Simulation summary

hexagonal CdSe
functional: PBEsol+D3(BJ)
theoretical band-gap energy: 0.5 eV
experiment: band gap 1.8 eV (hexagonal)

Al1 B1 In2 P4 (I-42m)
functional: LDA
theoretical band-gap energy: 1.0 eV

Ca2 Hf3 O8 (C2/m), shear strain of +1.5% between the [100] and [010] directions
functional: LDA
theoretical band-gap energy: 4.0 eV

C2 Mo4 Si1 Zn1 (P-6m2), with the lattice vectors of Mo4ZnGaC2
functional: SOGGA11
theoretical band-gap energy: 0.0 eV

Ag2 Cu1 Mo2 (I4mm), uniaxially strained by +2.4% along [001], zero transverse strain
functional: HISS
theoretical band-gap energy: 0.0 eV

hcp Al (P63/mmc), ε_[0001] = -0.8%, uniaxial
functional: HISS
theoretical band-gap energy: 0.0 eV
experiment: unstrained Al (Fm-3m): band gap 0 eV (a metal, no gap)

Hg1 Se8 Zn7 (P3m1)
functional: r²SCAN+D4
theoretical band-gap energy: 0.8 eV

Cl2 K1 (I4/mmm)
functional: WC
theoretical band-gap energy: 2.7 eV

Te1 Zn1
functional: HSE
theoretical band-gap energy: 2.3 eV
experiment: band gap 2.2 eV (cubic, 298 K)

Al1 Si2 Y2 (Immm), -1% (001) biaxial strain
functional: LDA
theoretical band-gap energy: 0.0 eV

orthorhombic B19 TiNi
functional: HISS
theoretical band-gap energy: 0.0 eV
experiment: TiNi (phase not stated): band gap 0 eV (metallic, no gap)

Al2 Se1 Te3 Zn1 (P1)
functional: RS-DDH
theoretical band-gap energy: 2.5 eV

Al2 La1 Pt2 Sc1 (P-3m1)
functional: GGA-PBEsol
theoretical band-gap energy: 0.0 eV

Ag3Cu (P4/mmm)
functional: MS0
theoretical band-gap energy: 0.0 eV

As2 B4 In1 P1 Sb2 (P1)
functional: GW (G₀W₀@HSE06)
theoretical band-gap energy: 1.6 eV

WNbS2Se2 (P-6m2)
functional: PBEsol+DMFT
theoretical band-gap energy: 0.0 eV

W3Hg (Pm-3n)
functional: HSE
theoretical band-gap energy: 0.0 eV

Ag2 S3 Si1 (P21/c)
functional: HSEsol+SOC
theoretical band-gap energy: 2.4 eV

NaAsS2 (Cc)
functional: TASK
theoretical band-gap energy: 2.3 eV
experiment: NaAsS2 (P21/c): band gap 2.23 eV

Cu2 K1 Na1 Se2 (P-3m1)
functional: HSE
theoretical band-gap energy: 1.3 eV

Hf2 N1 Zn1 (P63/mmc), at 1.5 gigapascals
functional: rev-vdW-DF2
theoretical band-gap energy: 0.0 eV

ScZn2Sb (I4/mmm)
functional: HSE
theoretical band-gap energy: 0.0 eV

wurtzite BeTe (P63mc), at 2 GPa
functional: HSE
theoretical band-gap energy: 2.8 eV
experiment: BeTe (zinc blende, F-43m) at ambient pressure: band gap 2.8 eV (300 K, indirect, optical reflection)

Au2 Ba1 Se1 Si1 Te3 (P1), ε_[100] = -0.8%, uniaxial
functional: DD-r²SCANH
theoretical band-gap energy: 1.6 eV

chalcopyrite GaAlAs2 (I-42d)
functional: HSE
theoretical band-gap energy: 2.1 eV

Ag1 Ca1 Cl3 (P-31m)
functional: r²SCAN
theoretical band-gap energy: 3.8 eV

ScCd2 (P6/mmm)
functional: HSE12s
theoretical band-gap energy: 0.0 eV

Cd1 Mg3 O4 (P3m1), with the lattice vectors of Mg3ZnO4
functional: vdW-DF3-opt1
theoretical band-gap energy: 1.3 eV

Ag4 Si1 (Im-3m)
functional: HISS
theoretical band-gap energy: 0.0 eV

Ag1 Ca1 I1 Se1 (R-3m), with the lattice vectors of CaAgTeI
functional: r²SCAN+D3(BJ)
theoretical band-gap energy: 1.9 eV

Al4S4TeSe (Cm), -4.5% biaxial strain in the (100) plane
functional: rVV10
theoretical band-gap energy: 0.4 eV

Bi2 S1 Se1 Te2 (P-1)
functional: PBEsol+D3(BJ)
theoretical band-gap energy: 0.0 eV